Computed values

Mn₂AlNbS₆ (space group R3, No. 146), in the Cd₂AlNbS₆ lattice by PBE -> max. atomic spin moment ms 4.323 Bohr magnetons
α-trimanganese tetroxide, -1% (100) biaxial strain by HSE06 (remark: not the ground state) -> max. atomic spin moment ms 3.986 Bohr magnetons; vs observed: Mn3O4 (I41/amd): ordered moment = 4.65 μB (for Mn, the largest, on the Mn²⁺ site, at 4.2 K, by neutron diffraction)
Co₂RhNiP₂ (space group P-62m, No. 189), uniaxially strained by -1% along [0001] by r2SCAN -> max. atomic spin moment ms 0.912 Bohr magnetons
MoCr₂BiO₈ (space group C2/m, No. 12) by r2SCAN -> max. atomic spin moment ms 2.900 Bohr magnetons
tetragonal BFO by r2SCAN (remark: not the ground state) -> max. atomic spin moment ms 4.066 Bohr magnetons; vs observed: BiFeO3 (R3c): ordered moment = 3.75 μB (for Fe)
hexagonal gadolinium(III) oxide (space group P-3m1, No. 164) by HSEsol -> max. atomic spin moment ms 6.842 Bohr magnetons
Ca₃Mn₂O₇ (space group Cmc2₁, No. 36), +3% strain along [001], no Poisson relaxation by LDA -> max. atomic spin moment ms 2.843 Bohr magnetons
Na₂NiCl₄ (space group I4₁/amd, No. 141), collinear AFM, moments changing sign from one (001) plane to the next by PBE -> max. atomic spin moment ms 1.456 Bohr magnetons
Ni3Ag2Cu3Pd4 (space group P3m1) by PBEsol -> max. atomic spin moment ms 0.738 Bohr magnetons
Sr2GeMnO6 (space group P-3m1), on the lattice of Sr2PbMnO6 by PBE0 -> max. atomic spin moment ms 2.752 Bohr magnetons
YFe₃Sn₂ (space group P-62m, No. 189) by PBE -> max. atomic spin moment ms 2.300 Bohr magnetons
Sr₄Ti₂CrO₁₀ (space group I4/mmm, No. 139) by r2SCAN -> max. atomic spin moment ms 2.010 Bohr magnetons
A-site-ordered perovskite Cu₃Mn₄BiO₁₂ by PBE+U -> max. atomic spin moment ms 3.800 Bohr magnetons
Na2SnMn3O8 (space group Cmc21) by PBE+U -> max. atomic spin moment ms 3.900 Bohr magnetons
BiMn₂ScO₆ (space group R3, No. 146), -0.8% (0001) biaxial strain by LDA+U -> max. atomic spin moment ms 4.349 Bohr magnetons, E_strained − E_unstrained 1.522 meV/atom, average of the two in-plane principal stresses (tension taken as positive) -2.569 GPa
LiCoF4 (space group I41/amd) by PBE+U -> max. atomic spin moment ms 3.207 Bohr magnetons; vs observed: LiCoF4 (P21/c): ordered moment = 3.62 μB (for Co, 2 K, neutron powder diffraction)
Li₄Co₃Ge (space group R32, No. 155) by PBE -> max. atomic spin moment ms 1.240 Bohr magnetons
HfNbTi₂O₈ (space group Cmmm, No. 65) by TPSS -> max. atomic spin moment ms 0.315 Bohr magnetons
Hf₂TiNbO₈ (space group P2/m, No. 10) by PBE -> max. atomic spin moment ms 0.303 Bohr magnetons
HfVS₄, 2D form, -1.6% in-plane uniaxial strain perpendicular to the shortest lattice vector by HSE06 -> max. atomic spin moment ms 1.148 Bohr magnetons
CdI2-type vanadium dichloride (space group P-3m1, No. 164) by r²SCAN+rVV10 (remark: not the ground state) -> max. atomic spin moment ms 2.510 Bohr magnetons
thortveitite-type cupric pyrophosphate by LDA+U -> max. atomic spin moment ms 0.669 Bohr magnetons
CaMn₂As₂ (space group P-3m1, No. 164) by PBEsol -> max. atomic spin moment ms 3.491 Bohr magnetons
Mg₆Mn₁₆Ge₆Si (space group Fm-3m, No. 225) by PBE -> max. atomic spin moment ms 2.550 Bohr magnetons